| compound | space group | system | theory | remark | result | observed |
|---|---|---|---|---|---|---|
| Mn3FeNi12 | P4/mmm | - | DFT (LDA) | - | computed band gap 0.00 eV | - |
| SnSi4C2Ge3 | Cm | +1% uniaxial deformation along [001] | WC | - | computed band gap 0.00 eV | - |
| Zn3HgSTe3 | P3m1 | - | Stillinger-Weber (force field) | - | volume 27.1 Å³ per atom | - |
| Hf3ZrO8 | Amm2 | - | SCAN | doubtful | hole mass (harmonic mean over directions) 1.265 m_e | - |
| TiWO5 | Pm | - | DFT-PBEsol | doubtful | mean electron mass 0.72 electron masses | - |
| Li2VNbO6 | R3 | - | DFT-PBE | - | energy of formation -2.42 eV per atom | - |
| Hf2ZrO6 | P-3m1 | - | DFT-HSE06 | - | computed smallest direct gap 5.402 eV | - |
| WMoN2 | P-6m2 | +2.4% (0001) biaxial strain | DFT-PBEsol | - | volume 10.2 Å³ per atom | - |
| HMnO2 | Pmn21 | - | DFT-r2SCAN | not the ground state | volume 8.5 Å³ per atom | HMnO2 (Pnma): volume 8.72 Å³/atom (diffraction) |
| LiLaTi2O6 | P4/mmm | - | DFT-PBE | - | elastic constant C33 303.9 GPa; elastic constant C44 67.68 GPa; Poisson's ratio (Hill average) 0.295; longitudinal speed of sound in a polycrystal 7.844 km/s; transverse speed of sound in a polycrystal 4.230 km/s; elastic Debye temperature 617.2 K | - |
| TiNb2CN2 | I4mm | - | vdW-DF-cx | - | computed band gap 0.00 eV | - |
| B2CO | P3m1 | - | LAK | doubtful: it includes the strain energy of another functional's geometry | energy of formation -0.82 eV per atom | - |
| Nb2MnSi6 | C222 | +2% (001) biaxial strain | DFT (LDA) | - | net moment 0.09 μB per atom | - |
| InGa3O6 | Cm | +1.5% biaxial strain in the (001) plane | SevenNet-0 (machine-learned potential) | - | energy relative to the unstrained cell 4.327 meV/atom; mean in-plane stress, positive in tension 3.840 GPa | - |
| lead titanate | Pm-3m | at the lattice parameters of PbSnO3 | PET-MAD-S 1.6 (machine-learned potential) | without LO-TO splitting | top optical phonon 407 cm⁻¹ | unstrained PbTiO3 (tetragonal perovskite, P4mm): highest zone-centre phonon 626.8 cm⁻¹ (ceramic, 300 K, unpolarised Raman) |
| Zr3MoN4 | Cmmm | - | DFT (LDA) | - | density of states within about 0.2 eV of the Fermi level 0.316 states/eV per atom | - |